Calculated properties

Task: estimate the HSE06 hybrid DFT result for a nanosheet of WS2.
Answer: electron affinity χ 3.54 eV

Q: What does HSE06@PBE give for a (010)-oriented surface of orthorhombic NaBiS2 (Fdd2) (11.6 Å film)?
A: The electron affinity χ is 3.80 eV.

Q: What does DFT (PBEsol) give for trigonal ordered In0.5Ga0.5Sb (P3m1)?
A: The bulk modulus B_0 is 46 GPa.

Experimentally, GaAlO3 (alloy, R-3c) has a band gap of 6.45 eV (film, XPS energy-loss onset).
Q: What does PW91 give for a (11-20)-oriented surface of rhombohedral GaAlO3 (R-3) (9.8 Å film)?
A: The computed VBM–CBM gap is 2.27 eV.